When GeSi2O6 (C2) (-2% uniaxial strain along [001]) is calculated with DFT-PBE, the energy relative to the unstrained cell is 1.500 meV/atom and the uniaxial stress, positive in tension is -1.739 GPa. We ran HSE06@PBE on AlAs₂Ga₅P₄ (P3m1) (-1.6% uniaxial strain along [11-20]) and found that its calculated band gap is 0.92 eV. When NiPtRuSi₆ (P3m1) is calculated with PET-OMat-S (machine-learned potential), the bulk modulus is 147 GPa. When CHfNV (P4/mmm) (+1% biaxial strain in the (001) plane) is calculated with DFT-PBE, the lattice constant a is 3.188 Å, the lattice constant c is 4.304 Å, the density is 9.695 g/cm³, the mean distance to the nearest neighbour is 2.152 Å, the shortest distance from C to its first shell of neighbours is 2.152 Å and the longest distance from C to its first shell of neighbours is 2.254 Å. Experiment gives RuSc (B2, Pm-3m) at ambient pressure a density of 7.4 g/cm³. Experiment gives RuSc (Pm-3m) at ambient pressure a = 3.203 Å (experimental lattice constant quoted from earlier work). When CsCl-type RuSc (at 8 GPa) is calculated with DFT-PBEsol, the lattice constant a is 3.120 Å, the density is 7.980 g/cm³, the mean distance to the nearest neighbour is 2.702 Å, the shortest distance from Ru to its first shell of neighbours is 2.702 Å, the longest distance from Ru to its first shell of neighbours is 2.702 Å and the change in volume is -4.526 %. We ran HSEsol on HfO₅Se (Pnma) and found that its calculated band gap is 4.44 eV. When MgO₆Zn₅ (Cm) is calculated with DFT-PBE, the electron effective mass is 0.18 m_e. We ran HSE06@PBE on ZnGaAlSe4 (I-4) (at 2 GPa) and found that its calculated band gap is 3.02 eV. We ran DFT-PBE on C₄Nb₃Ta (Cmmm) and found that its lattice constant a is 6.336 Å, its lattice constant b is 8.966 Å, its lattice constant c is 3.170 Å, its density is 9.364 g/cm³ and its mean distance to the nearest neighbour is 2.236 Å. We ran DFT-PBE on O₆SnSr₂Ti (Fm3̄m) (at 15 GPa) (remark: doubtful) and found that its electron effective mass is 3.06 m_e. When cubic perovskite O₃PbSn is calculated with DFT-PBEsol, the electron effective mass is 0.23 m_e. When AlCu2InO4 (P-3m1) (-2.4% biaxial strain in the (0001) plane) is calculated with PBE+D3(BJ) (remark: without LO-TO splitting), the highest zone-center phonon is 753 cm-1.